Calculated properties

silica (P2_12_12_1, no. 19) was studied in r2SCAN+D3(BJ) (remark: doubtful: it includes the strain energy of another functional's geometry), where its ΔH_f equals -3.06 eV per atom. When SiO2 (phase not stated) is measured, the formation enthalpy is -911 kJ/mol, or -3.15 eV/atom (298 K, crystalline).

Within HSEsol, the (010) surface of Pd2Ni3GeSi3 (Amm2) (16.1 Å film) is found to have a density of states within about 0.2 eV of the Fermi energy of 0.356 states/eV per atom.

A neutral Na monovacancy (VNa) in MoNaCl6 (R-3, no. 148) (32-atom supercell, elemental reference states) was studied in r2SCAN, where its energy of formation equals 3.48 eV.

Within HSE06, La5NS4 (I4/mmm, no. 139) is found to have a computed E_g of 0.00 eV.

Within HSE06+D3, a two-dimensional crystal of hafnium disulfide (R-3m, no. 166) (3L) is found to have a computed E_g of 1.94 eV. Measurements on bulk HfS2 (1T, CdI2-type, P-3m1) find a band gap of 1.99 eV (300 K, optical absorption).

A neutral Ge vacancy (site 2 of 10) in SnGe5 (P3m1) (48-atom cell, Sn-rich) was studied in mBEEF (remark: doubtful: it includes the strain energy of another functional's geometry), where its energy of formation equals 2.77 eV.

Within HISS, Mg3S2Se (Immm) is found to have a computed E_g of 3.76 eV.

Within r2SCAN, a Na substitutional on Cd (NaCd) in CdPb3S2Te2 (Pm, no. 6) (1 of 4 replaced) is found to have an a of 7.559 Å, a cell length b of 4.347 Å, a unit cell dimension c of 7.532 Å, a mean distance between the dopant and its 3 nearest neighbours of 2.995 Å and a volume change per atom of -0.266 %.

Within HSE06, Sn6Cu5Co (R-3, no. 148) is found to have a density of states within about 0.4 eV of the Fermi energy of 0.338 states/eV per atom.

Within r2SCAN, Ir substituting for Pt in YbPt3 (Pm-3m) (1 in 24) (remark: 4f moments left out) is found to have a density of states within about 0.4 eV of the Fermi energy of 0.731 states/eV per atom, a M_tot per cell of 0.002 μB and a max. atomic spin moment m_s of 0.000 μB.

Within HSE06, a (010) slab of InTi5 (Amm2, no. 38) (film thickness 8.8 Å) (remark: doubtful: it includes the strain energy of another functional's geometry) is found to have a surface energy of 1.84 J/m^2.

Within HSE06, a neutral Te monovacancy (VTe) (site 4 of 4) in MoTiW2Te8 (P-6m2, no. 187) (36-atom supercell) is found to have a density of states within about 0.4 eV of the Fermi energy of 0.078 states/eV per atom.

Al2Ti8C3N3 (P3m1, no. 156) was studied in HISS, where its density of states within about 0.4 eV of the Fermi energy equals 0.309 states/eV per atom.

A (110) slab of PdScLiGe (F-43m, no. 216) (film thickness 8.8 Å) was studied in r2SCAN, where its average distance from each atom to its closest neighbor equals 2.600 Å, its slab thickness d between the centres of the outermost atoms equals 9.336 Å and its shortest interatomic distance equals 2.503 Å.

Fe8Bi4SO17 (Pm, no. 6) was studied in r2SCAN (remark: not the ground state), where its max. atomic spin moment m_s equals 4.071 μB.

A (010) slab of NiCoW2 (C2/m, no. 12) (film thickness 5.5 Å) was studied in PBEsol+DMFT, where its largest local d moment surviving at long times in the paramagnet equals 0.434 μB, its largest instantaneous d-shell magnetic moment equals 1.524 μB and its quasiparticle mass enhancement equals 1.408.

A vanadium substitutional on Si in clinopyroxene MnCaSi2O6 (1 of 8 replaced) was studied in optPBE-vdW (remark: not the ground state), where its M_tot per cell equals 21 μB and its max. atomic spin moment m_s equals 4.485 μB.

Within HSE06, a W substitutional on Co (WCo) in ε-cobalt monosilicide (1 of 16 replaced) (remark: doubtful: it includes the strain energy of another functional's geometry) is found to have a substitutional energy of 1.99 eV.

Within HSE12s, a sheet of Pb5S2I6 (C2/m) (2 layers) is found to have a computed E_g of 2.50 eV. Experimentally, bulk Pb5S2I6 (C2/m) has an optical gap of 2.0 eV (approximate value, reflection spectra).

A neutral Cd monovacancy (VCd) in Ga2CdSiO6 (P-3m1, no. 164) (40-atom supercell) was studied in r2SCAN+rVV10, where its M_tot per cell equals 2 μB and its max. atomic spin moment m_s equals 0.253 μB.

Within PET-OMat-S (machine-learned potential), a neutral Zn monovacancy (VZn) (site 4 of 5) in Zn5MgS3Te3 (P3m1, no. 156) (36-atom supercell, elemental reference states) is found to have an energy of formation of 1.95 eV.

ordered CdS0.5Se0.5 (P3m1, no. 156) was studied in r2SCAN, where its a equals 4.253 Å, its unit cell dimension c equals 6.937 Å, its mass per unit volume equals 5.134 g/cm^3, its average distance from each atom to its closest neighbor equals 2.577 Å and its shortest interatomic distance equals 2.550 Å.

A neutral Au monovacancy (VAu) in AuNaS (P6_3/mmc, no. 194) (24-atom supercell, elemental reference states) was studied in PET-OMat-S (machine-learned potential) (remark: doubtful: the cell's symmetry or starting geometry may have kept it from a lower structure), where its energy of formation equals -0.12 eV.

Within TM, a (001) slab of cesium bromodiiodide (Pnma, no. 62) (film thickness 14.5 Å) is found to have a computed E_g of 2.30 eV.